NpF3 (P63/m) by SevenNet-0+D3(BJ) (machine-learned potential) -> lowest zone-centre optic mode frequency (negative when imaginary) 61.16 cm-1
HfTiCSi (Pm, no. 6), +1% (100) biaxial strain by PET-OMAD-S (machine-learned potential) -> atomic volume 14.0 Å³/atom
Ag$_{3}$NbS$_{3}$Se (R3m, no. 160) by PBEsol -> hole effective mass (harmonic mean over directions) 0.676 mₑ
SbAs$_{5}$S$_{3}$Se$_{6}$ (Cm, no. 8), uniaxial strain ε = +1.5% along [100] by rev-vdW-DF2 -> total energy per atom referenced to zero strain 1.347 meV atom⁻¹, axial stress under uniaxial loading (tensile positive) 1.282 GPa
MnS (P4$_{2}$/mnm, no. 136), in the CdS lattice by LDA -> total magnetic moment per atom 2.49 μB per atom
Pd9NiAg2 (P4/mmm), -1% biaxial strain in the (001) plane by r2SCAN (remark: doubtful: the k-mesh, or the interpolation on it, may be too coarse) -> highest spin moment of any atom 1.063 μ_B
UAsTe (I4/mmm, no. 139) by HSE06 (remark: doubtful: it includes the strain energy of another functional's geometry) -> formation energy -1.08 eV per atom
Ta$_{4}$C$_{3}$ (R-3m, no. 166), in the Hf$_{4}$C$_{3}$ lattice by mBEEF -> density of states within about 0.2 eV of the Fermi energy 0.282 states/eV per atom
MgCd2Zn3Te6 (Cm), -2.25% biaxial strain in the (010) plane by r2SCAN -> cell parameter a 14.57 angstrom, lattice constant b 4.550 angstrom, length of lattice vector c 12.35 angstrom, volumetric mass density 5.445 g/cc, average nearest-neighbour interatomic distance 2.663 angstrom, shortest center-to-vertex distance in the Mg coordination polyhedron 2.718 angstrom
Rb$_{2}$FeBr$_{5}$ (I4mm, no. 107) by PET-OMat-S (machine-learned potential) (remark: not the ground state) -> elastic tensor component C$_{44}$ 4.81 GPa, Voigt-Reuss-Hill Poisson ratio ν$_{VRH}$ 0.359, polycrystalline longitudinal sound velocity 1.974 km/s, polycrystalline shear wave velocity 0.926 km/s, elastic Debye temperature θ$_{D}$ 91.89 K
Ga$_{2}$Al$_{5}$As$_{4}$Bi$_{3}$ (R3m, no. 160) by PBEsol -> atomic volume 26.5 Å³/atom
HfMn$_{2}$AsP (P4/mmm, no. 123) by r2SCAN -> density of states within about 0.4 eV of the Fermi energy 0.751 states/eV per atom
alpha-SeO$_{2}$ by evGW0@r²SCAN -> absorption edge at α = 10 μm⁻¹ 6.062 eV, power reflection coefficient at 589 nm 10.46 %, index of refraction at 589 nm 1.956, extinction coefficient at 589 nm 0.000, index of refraction at 193 nm 2.929, extinction coefficient at 193 nm 0.511; vs measured: refractive index 1.76 (at 589 nm)
Gd$_{3}$RuO$_{7}$ (Cmcm, no. 63), -2.25% (010) biaxial strain by PET-OMat-S (machine-learned potential) -> atomic volume 13.1 Å³/atom; vs measured: unstrained Gd3RuO7 (Cmcm): volume 13.11 Å³/atom (diffraction)
Ta3O8 (Pmma), -0.75% uniaxial strain along [010] by r2SCAN -> atomic volume 13.4 Å³/atom; vs measured: unstrained Ta3O8 (Pmma): volume 13.02 Å³/atom (diffraction)
Pd$_{4}$Ag$_{2}$ZnGa (P4/mmm, no. 123) by r²SCAN+SOC -> formation energy -0.43 eV per atom